Computed values

According to vdW-DF-cx, orthorhombic HgCs₂Cl₄ (space group Pnma) has an atomic volume of 35.2 Å³ per atom. Experiment gives it a volume of 35.38 Å³/atom (diffraction).
According to revPBE, monoclinic CuBa₂TeO₆ (space group C2/m) (remark: it relaxed far from the starting structure) has a ΔEf of -1.61 eV atom⁻¹.
According to vdW-DF-cx, tetragonal Au₂Ti (space group I4/mmm) has an atomic volume of 16.5 Å³ per atom. Experimentally, it has a volume of 16.74 Å³/atom (diffraction).
According to r²SCAN+D4, cubic Os₄CeP₁₂ (space group Im-3) has an atomic volume of 15.4 Å³ per atom.
At the r²SCAN+D4 level, cubic EuB₆ (space group Pm-3m) shows a polycrystalline shear modulus G of 118 GPa, a Young's modulus of a randomly oriented polycrystal of 285 GPa, an isotropic Poisson's ratio of 0.204, a C11 of 463 GPa, a C12 of 9.1 GPa and a C13 of 9.1 GPa. Experiment gives it a C11 of 415 GPa (single crystal, 200 K, ultrasonic) and a C12 of 42 GPa (single crystal, 200 K, ultrasonic).
According to PBE0, rhombohedral OsCa₃LiO₆ (space group R-3c) has a Debye temperature of 495 K.
At the DD-RSH-CAM with spin-orbit coupling level, cubic PbCsCl₃ (structure relaxed with r2SCAN+rVV10) shows a calculated energy band gap of 2.30 eV.
At the r²SCAN+D3 level, C15 HfCo2 (space group Fd-3m) shows an atomic volume of 13.4 Å³ per atom. Experiment gives HfCo2 (Fd-3m) a volume of 13.68 Å³/atom (diffraction).
At the rVV10 level, B2 RuHf (space group Pm-3m) shows a ΔEf of -0.79 eV atom⁻¹. In experiments on it, the formation enthalpy is -184 kJ/mol (by calorimetry).
At the r²SCAN0 level, ThSi2 (space group P6/mmm) shows a cell parameter a of 4.104 Å and a lattice parameter c of 4.165 Å. Measurements on it find a = 4.136, c = 4.126 Å (AlB2 type, high-temperature phase).
According to AM05, cubic Mn₃Si (space group Fm-3m) (remark: in its own antiferromagnetic order) has a magnetic moment per atom of 0.00 μB/atom.
At the PBE+U level, CdCl2-type CoCl₂ (space group R-3m) shows a cell parameter a of 3.611 Å and a lattice parameter c of 20.130 Å. In the lab, CoCl2 (R-3m) shows a = 3.544 Å (CdCl2 type).
At the LAK level, GdPd (space group Cmcm) shows a spin magnetic moment μS on the gadolinium atom of 7.20 Bohr magnetons.
At the vdW-DF2 level, η-Ni₃Ti (space group P6₃/mmc) shows a polycrystalline shear modulus G of 78.6 GPa, a Young's modulus of a randomly oriented polycrystal of 203 GPa, an isotropic Poisson's ratio of 0.291, a C11 of 276 GPa, a C12 of 111 GPa and a C13 of 97.3 GPa.
According to PBE0, La2MgTiO6 (space group P21/c) (on the r2SCAN structure) has a calculated energy band gap of 5.70 eV.
At the HSE06+D3 level, tetragonal ZnBr₂ (space group I4₁/acd) shows a cell parameter a of 11.207 Å and a lattice parameter c of 21.715 Å. In experiments on it, a = 11.434, c = 21.8 Å.